DFT results

- MoReSn2S8 (molybdenum rhenium tin sulfide) in P3m1, #156: rev-vdW-DF2 (remark: doubtful: it includes the strain energy of another functional's geometry) formation energy -0.37 eV/atom
- ReMoS2Se2 in P-6m2, #187: SevenNet-0 (machine-learned potential) (remark: doubtful: it includes the strain energy of another functional's geometry) formation energy -0.50 eV/atom
- GeSiO4 in C2221: PW91 (remark: doubtful: it includes the strain energy of another functional's geometry) formation energy -2.17 eV/atom
- Co3Cr4O6F6 in I-43m: PBE+U formation energy -1.92 eV/atom
- CdZnSe2 (cadmium zinc selenide) in P3m1, #156: r2SCAN (remark: doubtful: it includes the strain energy of another functional's geometry) formation energy -0.77 eV/atom
- rutile GeO2: PBE formation energy -1.58 eV/atom [experiment: formation enthalpy = -580 kJ/mol (α, tetragonal)]
- Mn-Fe-Pb compound MnFePb4 in I422, #97: PBEsol formation energy 0.27 eV/atom
- Janus SnSSe in P3m1: LDA formation energy -0.40 eV/atom
- Pt3TeSe5 in P3m1, #156: r2SCAN+rVV10 (remark: doubtful: it includes the strain energy of another functional's geometry) formation energy -0.42 eV/atom
- YHfFe4 in F-43m: PBEsol formation energy -0.19 eV/atom
- GaIn3P2As2 in R3m, #160: PBE formation energy -0.26 eV/atom
- K2TaVO6 in Fm-3m: r2SCAN formation energy -2.61 eV/atom
- Co-Pd compound Co3Pd in Pmm2, #25: LDA formation energy 0.09 eV/atom
- PbCuO2 (lead copper oxide) in P4/nmm, #129: LAK (remark: doubtful: it includes the strain energy of another functional's geometry) formation energy -1.05 eV/atom
- CaNi2F8 (calcium nickel fluoride) in I422, #97: PBE+U formation energy -2.45 eV/atom
- ZrSi3O8 in C2/m: MACE-MPA-0 (machine-learned potential) formation energy -2.83 eV/atom
- L12 FePd3: PBEsol (remark: doubtful: it includes the strain energy of another functional's geometry) formation energy -0.07 eV/atom [experiment: formation enthalpy = -63.99 kJ/mol, or -0.1658 eV/atom (high-temperature direct synthesis calorimetry)]
- GaB5N3P3 in Amm2, #38: LDA formation energy -0.19 eV/atom
- ZrSi3C2Ge2 in Pm, #6: r2SCAN formation energy 0.06 eV/atom
- MgCuSn2H6 (magnesium copper tin hydride) in Amm2, #38: PBE formation energy 0.27 eV/atom
- NbSiC2 in P3m1: PET-OMat-S (machine-learned potential) formation energy 0.08 eV/atom
- NiPtGeSi in Pm, #6: PBEsol formation energy -0.54 eV/atom
- ScAsGa4Al2N8 in I-4m2, #119: PBEsol (remark: doubtful: it includes the strain energy of another functional's geometry) formation energy -0.81 eV/atom
- Nb-Ag compound NbAg3 in Pm-3m, #221: MACE-MPA-0 (machine-learned potential) formation energy 0.50 eV/atom
- ZnPbSSe in R3m, #160: PET-MAD-S 1.6 (machine-learned potential) (remark: doubtful: it includes the strain energy of another functional's geometry) formation energy -0.65 eV/atom
- ZrTi2SnO8 (zirconium titanium tin oxide) in Imm2, #44: PBE formation energy -2.75 eV/atom
- Ni2CN in P4/mmm, #123: PBE formation energy 0.84 eV/atom
- Ca-Pt compound CaPt5 in P6/mmm, #191: LDA formation energy -0.48 eV/atom
- Ge4SSe7 in P3m1, #156: PBEsol (remark: doubtful: it includes the strain energy of another functional's geometry) formation energy -0.17 eV/atom
- ZrSi5N8 in I-4, #82: PET-MAD-S 1.6 (machine-learned potential) formation energy -1.16 eV/atom
- Al2Ga4ScYN8 in I-4m2, #119: PBE formation energy -0.84 eV/atom
- TlNbO4 (thallium niobium oxide) in Cmmm, #65: PBE formation energy -1.85 eV/atom